When In2 Mg2 Se5 [P1] is calculated with r2SCAN+rVV10, the formation energy is -1.0 eV atom⁻¹.
When MoFe3B2 [Fmm2] is calculated with r²SCAN, the formation energy is -0.2 eV atom⁻¹.
We ran r²SCAN on Au7Be [C2/m] and found that its formation energy is 0.0 eV atom⁻¹.
When Co2Ga2Ge [P-3m1] is calculated with r²SCAN, the formation energy is -0.1 eV atom⁻¹.
We ran r²SCAN on Al1 Eu2 O6 Ta1 [Fm3̄m] and found that its formation energy is -3.3 eV atom⁻¹.
When F7 In1 Th1 [Pmmm] is calculated with HSE, the formation energy is -3.6 eV atom⁻¹.
When Ag1 Mn1 Na1 Te2 [P3m1] is calculated with r²SCAN, the formation energy is -0.6 eV atom⁻¹.
When ScFe4Al8 [I4/mmm] is calculated with r²SCAN, the formation energy is -0.4 eV atom⁻¹.
When Cu2TiCl6 [P-3] is calculated with r²SCAN, the formation energy is -1.3 eV atom⁻¹.
When InUNS2 [P4/nmm] is calculated with r²SCAN, the formation energy is -1.3 eV atom⁻¹.
We ran r²SCAN on CaC2-II [C2/c] and found that its formation energy is -0.1 eV atom⁻¹. Experimentally, CaC2 (C11, I4/mmm) has a formation enthalpy of -59.8 kJ/mol (298 K).
We ran r2SCAN+D4 on Bi2 Ge2 Se4 Te1 [P3̄m1] and found that its formation energy is -0.3 eV atom⁻¹.
We ran GGA-PBE on β-strontium cyanamide and found that its formation energy is -0.8 eV atom⁻¹. When SrCN2 (phase not stated) is measured, the formation enthalpy is -72.5 kcal/mol, or -0.786 eV/atom (298 K).
When Ga1 Hg1 Mn2 Pt4 [Cmmm] is calculated with GGA-PBE, the formation energy is -0.3 eV atom⁻¹.
When CoPtBe2 [Fm-3m] is calculated with r²SCAN, the formation energy is -0.6 eV atom⁻¹.
We ran PBE+U on Cl6 Mn1 Pd1 [R3̄] and found that its formation energy is -0.9 eV atom⁻¹.
When chalcopyrite silver indium telluride is calculated with HSE06+D3, the formation energy is -0.3 eV atom⁻¹. Experimentally, it has a formation enthalpy of -115 kJ/mol (at 298 K, by electromotive force measurements).
When Rb1 S5 Sb1 Y2 [Fmmm] is calculated with r2SCAN+rVV10, the formation energy is -1.7 eV atom⁻¹.
We ran r2SCAN+U on Cl6 Cr2 Li1 [C2] and found that its formation energy is -1.5 eV atom⁻¹.
When Ru2 Si4 U3 [P6̄2m] is calculated with r²SCAN, the formation energy is -0.5 eV atom⁻¹.
When dibromogermane [P2₁] is calculated with r2SCAN+D4, the formation energy is -0.3 eV atom⁻¹.
We ran r²SCAN on Pt1 S1 Sb1 [P2₁3] and found that its formation energy is -0.5 eV atom⁻¹.
We ran HSE on CaMnO2 [I41/amd] and found that its formation energy is -2.4 eV atom⁻¹.
We ran r²SCAN on Br4 Mg1 Rb2 [I4/mmm] and found that its formation energy is -1.9 eV atom⁻¹.